Computed values

MnW3B8 (Pm); DFT-r2SCAN; volume 9.0 Å³/atom
Pb3Mg2Se2Te3 (Immm); DFT-HSE06; volume 29.2 Å³/atom
MgCdGa7 (Imm2); DFT-r2SCAN; volume 18.4 Å³/atom
Ni2AuInSb (P3m1); DFT-PBEsol; volume 16.7 Å³/atom
La3CePt16In4 (P-43m); DFT-PBEsol; volume 18.4 Å³/atom
Zn4STe3 (Cm); SevenNet-l3i5 (machine-learned potential); volume 27.3 Å³/atom
ScNaNbVO7 (P1); DFT-r2SCAN; volume 13.9 Å³/atom
Mn2PdPtTe8 (C2/m); PET-OMat-S (machine-learned potential); volume 25.8 Å³/atom
RbLiBr2 (Immm); DFT-r2SCAN; volume 31.5 Å³/atom; vs measured: RbLiBr2 (Cmcm): volume 31.56 Å³/atom (diffraction)
Mg3RhCu2In3 (P-62m); DFT-PBEsol; volume 17.7 Å³/atom
β-CuCNS (R3m); PET-OMat-S (machine-learned potential); volume 17.5 Å³/atom; vs measured: CuCNS (Pbca): volume 16.53 Å³/atom (diffraction)
Sr2SnRuO6 (C2/m); DFT-r2SCAN; volume 12.8 Å³/atom
CsSrCaO6I (R3); DFT-r2SCAN; volume 17.1 Å³/atom
FeCu3Sb4Te4 (Pm); DFT-PBEsol (remark: not the ground state); volume 27.6 Å³/atom
MnFe5Pt2Ni8 (P1); DFT-PBEsol; volume 11.4 Å³/atom
MgV5Ru6 (Immm); MACE-MPA-0 (machine-learned potential); volume 13.7 Å³/atom
W2SnS4Se2 (Cm); rev-vdW-DF2; volume 20.6 Å³/atom
NiPt2I9 (P321); MACE-MPA-0 (machine-learned potential); volume 33.7 Å³/atom
Ba4Cu8Te5Se3 (Pm); DFT-PBEsol; volume 23.3 Å³/atom
CaMg5InGa (C2/c); DFT-PBEsol; volume 23.3 Å³/atom
CoAl6 (Fmmm); DFT-r2SCAN; volume 14.6 Å³/atom
RbSc5Te7Se (Cm); DFT-PBEsol; volume 29.7 Å³/atom
Y6Rh5Ga (Immm); DFT-r2SCAN; volume 20.4 Å³/atom
Au3In3Sn (R-3); DFT-r2SCAN; volume 24.2 Å³/atom
Zr4CuGa (I422); DFT-PBEsol; volume 19.0 Å³/atom
Sc4SnBiN2 (P-6m2); PET-OMat-S (machine-learned potential); volume 17.6 Å³/atom
FeCu4Se2S2 (Fmm2); MACE-MPA-0 (machine-learned potential); volume 18.3 Å³/atom
YCuSb2 (P4/nmm); DFT-r2SCAN; volume 22.9 Å³/atom
Ag2Zn2InGaS6 (P1); DFT (LDA); volume 20.6 Å³/atom
InSiTe3 (P-31m); DFT (LDA); volume 29.1 Å³/atom
MoW3Si4Ge4 (Immm); DFT-r2SCAN; volume 14.2 Å³/atom
CaPtP (P63/mmc); DFT-r2SCAN; volume 20.0 Å³/atom